{"formula": "beta-AgLi", "sg": "Pm3̄m", "xc": "DFT (PBEsol)", "remark": "doubtful", "average electron speed at the Fermi level [10⁵ m/s]": 8.766}
{"formula": "Ge₃C", "sg": "C2/m", "xc": "r2SCAN+rVV10", "average DOS within approximately ±0.2 eV of the Fermi level [states/eV per atom]": 0.047}
{"formula": "IrPtNi₂Si₄", "sg": "Pm", "case": "(100) plane strained biaxially by +1.2%", "xc": "DFT (PBEsol)", "average DOS within approximately ±0.2 eV of the Fermi level [states/eV per atom]": 0.306, "elastic strain energy [meV atom⁻¹]": 4.066, "mean in-plane stress (negative in compression) [GPa]": 4.022}
{"formula": "MgZn₂O₃", "sg": "P3m1", "xc": "DFT (PBEsol)", "remark": "doubtful", "hole eff. mass (directional harmonic avg.) [mₑ]": 0.611}
{"formula": "wurtzite-derived ZnSiN₂", "xc": "DFT (PBEsol)", "mean atomic volume [Å3/atom]": 10}
{"formula": "Y₂InN₃", "sg": "P3̄m1", "xc": "DFT (r2SCAN)", "polycrystalline shear modulus in the Voigt-Reuss-Hill approximation [GPa]": 97.87, "polycrystalline Young's modulus (Hill) [GPa]": 246.9, "elastic tensor component C11 [GPa]": 331.3, "elastic tensor component C12 [GPa]": 105.5, "elastic tensor component C13 [GPa]": 88.57}
{"formula": "ZnSiO3", "sg": "Imm2", "xc": "DFT (PBE)", "hole eff. mass (directional harmonic avg.) [mₑ]": 0.978}
{"formula": "Fe3Co2Ni", "sg": "Cmmm", "xc": "DFT (PBE)", "formation energy [eV atom⁻¹]": 0.0}
{"formula": "MoSSe", "case": "sheet", "xc": "DFT-LDA", "calculated energy gap [eV]": 1.7}
{"formula": "MgCdCr₄Se₈", "sg": "F4̄3m", "case": "FM ordering", "xc": "hybrid DFT (HSE06)", "magnetic moment [μ_B/atom]": 0.9}
{"formula": "wurtzite InAs", "sg": "P63mc", "case": "at 3 GPa", "xc": "GFN1-xTB (tight binding)", "mean atomic volume [Å3/atom]": 27, "expt.": "InAs (F-43m) at ambient pressure: volume 27.79 Å³/atom (diffraction)"}
{"formula": "Ti₄CN₃", "sg": "C2/m", "case": "uniaxially strained by -0.8% along [100]", "xc": "DFT-LDA", "average DOS within approximately ±0.2 eV of the Fermi level [states/eV per atom]": 0.354, "elastic strain energy [meV atom⁻¹]": 0.916, "applied uniaxial stress (σ > 0 for tension) [GPa]": -3.905}